Crystal, Space group, Case, Method, Remark, Result, measured
ordered Zr₀.₅Hf₀.₅O₂, "I4̄m2, no. 119", "+3% (001) biaxial strain, out-of-plane dimension fixed", HSE06@PBE, -, calculated minimum vertical band gap 6.021 eV, -
YFe₂B, "P6₂22, no. 180", -, DFT (PBE), -, heat of formation -0.16 eV/atom, -
CuPt-ordered GaAs₀.₅Sb₀.₅, "R3m, no. 160", +1.6% (112̄0) biaxial strain, DFT (PBEsol), -, "near-Fermi-level density of states (DOS, window half-width ≈ 0.2 eV) 0.032 states/eV per atom; energy relative to the unstrained structure 4.682 meV per atom; average in-plane stress (σxx + σyy)/2 (tensile > 0) 1.901 GPa", -
NaTl-type LiAl, -, -, DFT (PBEsol), without LO-TO splitting, maximum zone-center phonon frequency (no LO-TO splitting) 375 1/cm, -
WSeTe, -, "two-dimensional crystal, in-plane εxx = εyy = -0.5%", DFT (PBEsol), -, calculated minimum vertical band gap 1.575 eV, -
B1 VC, -, at 3 GPa, DFT-LDA, -, "near-Fermi-level density of states (DOS, window half-width ≈ 0.2 eV) 0.533 states/eV per atom; average Fermi velocity 4.855 10⁵ m/s", -
perovskite KTaO₃, -, -1.2% (001) biaxial strain, DFT (PBEsol), -, average volume per atom 12.5 Å³/atom, "unstrained KTaO3 (Pm-3m): volume = 12.69 Å³/atom (298 K, diffraction)"
SnGe3S4, Pm, on the lattice of SnGe3Se4, DFT (PBE), -, calculated minimum vertical band gap 1.330 eV, "Ge0.75Sn0.25S (Pnma): smallest direct gap = 1.43 eV (nanostructure, diffuse reflectance)"
NaH₂OCl, "Cmcm, no. 63", -, DFT (PBEsol), -, first-shell O bond distance (max.) 0.995 Å, -
TaGe₂, "I4/mmm, no. 139", -, r2SCAN meta-GGA, -, heat of formation -0.14 eV/atom, -
Si, -, two-dimensional crystal, DFT (PBEsol), -, average in-plane Young's modulus of the sheet 70.27 N/m, -
AgCd2CCl, P4/mmm, +1.5% shear strain between [100] and [001], r2SCAN meta-GGA, -, energy relative to the unstrained structure 0.247 meV per atom; shear stress 0.283 GPa, -
NiAg, "Pm3̄m, no. 221", -, rev-vdW-DF2, doubtful: it includes the strain energy of another functional's geometry, heat of formation 0.30 eV/atom, -
ordered Hf₀.₅Zr₀.₅N, "P6̄m2, no. 187", -, revPBE, -, heat of formation -1.77 eV/atom, -
BaSrFeBiO₆, "F4̄3m, no. 216", -, LAK, not the ground state; doubtful, "near-Fermi-level density of states (DOS, window half-width ≈ 0.2 eV) 0.172 states/eV per atom; spin polarization near EF 31.07 %", -
Au₁₀CdSn, "C2, no. 5", -, SevenNet-l3i5 (machine-learned potential), -, heat of formation -0.07 eV/atom, -